Simulation summary

hexagonal La2O2S (space group P-3m1) by r2SCAN0 -> lattice constant a 4.046 Å, unit-cell edge length c 6.952 Å; vs observed: a = 4.052 Å (powder XRD)
Ni2NbAl (space group Fm-3m) by MS2 -> lattice constant a 5.937 Å; vs observed: a = 5.97 Å
ottemannite Sn2S3 by LDA -> lattice constant a 8.606 Å, unit-cell parameter b 3.754 Å, unit-cell edge length c 13.613 Å; vs observed: a = 8.864, b = 3.747, c = 14.02 Å (diffraction, on the paper's own axes)
Pb7Bi4Se13 (space group C2/m, #12), geometry optimized at the r²SCAN+rVV10 level by G₀W₀@r2SCAN, plus r2SCAN's shift by spin-orbit coupling -> theoretical E_gap 0.39 eV; vs observed: band gap 0.29 eV (monoclinic)
Ba5In4Te4S7 (space group Imm2, #44) by vdW-DF-cx -> lattice constant a 4.372 Å, unit-cell parameter b 38.775 Å, unit-cell edge length c 7.294 Å; vs observed: a = 4.376, b = 39.11, c = 7.345 Å (293 K, diffraction, on the paper's own axes)
rhombohedral CsGeCl3 by MS2 -> theoretical E_gap 2.26 eV
K3SmAs2S8 (space group C2/c) by r2SCAN-L -> lattice constant a 10.420 Å, unit-cell parameter b 18.955 Å, unit-cell edge length c 8.848 Å, ∠(a, c) 116.86 deg
C15 TmPt2 by PBE -> volume 18.6 Å^3/atom; vs observed: volume 17.97 Å³/atom (diffraction)
rock-salt RbBr by PBE+D3 -> volume 40.8 Å^3/atom; vs observed: volume 40.65 Å³/atom (diffraction)
KSbSe2 (space group P-1) by rVV10 -> volume 31.3 Å^3/atom; vs observed: volume 30.48 Å³/atom (diffraction)
zinc-blende BeSe by SCAN -> volume 17.1 Å^3/atom
bct In by MS2 -> volume 25.5 Å^3/atom; vs observed: volume 26.02 Å³/atom (diffraction)
Ru2VSi (space group Fm-3m, #225) by AM05 (remark: in its own antiferromagnetic order) -> net spin moment 0.00 Bohr magnetons per atom
Lu5Si3 (space group P6_3/mcm, #193) by LAK -> lattice constant a 8.237 Å, unit-cell edge length c 6.168 Å; vs observed: a = 8.2, c = 6.142 Å (diffraction)
CaZn2 (space group Imma) by OFR2 -> formation energy -0.30 eV atom⁻¹; vs observed: formation enthalpy -22.5 kcal/mol (298 K)
cubic double perovskite Ba2ZnWO6 by HSE06, corrected for spin-orbit coupling -> formation energy -2.50 eV atom⁻¹
CoGa2O4 (space group Imma) by PBEsol -> volume 10.1 Å^3/atom
Fe2CoGa (space group F-43m) by rev-vdW-DF2 -> volume 11.5 Å^3/atom; vs observed: Fe2CoGa (Fm-3m): volume 11.99 Å³/atom (diffraction)
Y2C electride (space group R-3m, #166) by revPBE -> net spin moment 0.14 Bohr magnetons per atom
CdSb-type ZnAs by OFR2 -> theoretical E_gap 0.44 eV; vs observed: band gap 0.9 eV (diffuse reflectance)
orthorhombic NdFeO3, using the r2SCAN+U-optimized structure by r2SCAN with its own U and V (remark: 4f moments left out) -> Fe spin moment 4.01 μB; vs observed: ordered moment 4.57 μB (for Fe, 43 K, neutron powder diffraction)
Zn2SiO4 (space group R-3, #148) by r2SCAN -> volume 12.4 Å^3/atom; vs observed: volume 12.42 Å³/atom (diffraction)
calcite CaCO3 (space group R-3c) by PBE+D3 (remark: of the electrons alone, at long wavelengths) -> optical refractive index 1.66, n_max − n_min 0.190; vs observed: refractive index 1.58 (chalk, powder, average index), size of the birefringence 0.172 (calcite, at 589 nm)
KTiO(AsO4) (space group Pna21) by PBE -> static k value 19.2; vs observed: static permittivity 18